Simulation summary

1. MgCo6Ge6 (#191): SCAN (remark: doubtful: it includes the strain energy of another functional's geometry) ΔHf -0.22 eV atom⁻¹
2. Sn2SeTe (#123): DFT (PBEsol) mean atomic volume 28.8 Å³ per atom
3. pyrochlore In2Mn2O7, spins alternating (001) planes: SCAN magnetic moment per atom 0.00 μB per atom
4. Hf2WMoN4 (#12): DFT (PBEsol) D(E) averaged from about 0.2 eV below to about 0.2 eV above EF 0.242 states/eV per atom
5. K2PtSeS (#47), -2.4% biaxial strain in the (001) plane: DFT-LDA (remark: without LO-TO splitting) maximum zone-center phonon frequency (no LO-TO splitting) 358 1/cm
6. CaBi3 (#221): WC mean atomic volume 29.8 Å³ per atom
7. AlSb (#216), -3% uniaxial strain along [111], other dimensions held: DFT-LDA elastic strain energy 8.860 meV atom⁻¹, uniaxial stress (tension positive) -3.388 GPa
8. Sr2ZrTiO6 (#123), P4/mmm order with 33% unlike pairs: DFT (PBEsol) configurational energy (Fm-3m ordering taken as zero) 22.83 meV atom⁻¹
9. HFeS2 (#63): PW91 (remark: doubtful) D(E) averaged from about 0.4 eV below to about 0.4 eV above EF 0.658 states/eV per atom
10. Au3Zn (#221): PET-OMAD-S (machine-learned potential) mean atomic volume 16.1 Å³ per atom; vs experiment: Au3Zn (Cmce): volume = 16.26 Å³/atom (diffraction)
11. Ga3AlP4 (Amm2), at 1.5 GPa: DFT-LDA (remark: doubtful) electron effective mass 0.42 m_e
12. VTaO4 (#36): CHGNet 0.3.0 (machine-learned potential) lowest zone-center optical phonon frequency (negative if imaginary) -101.6 1/cm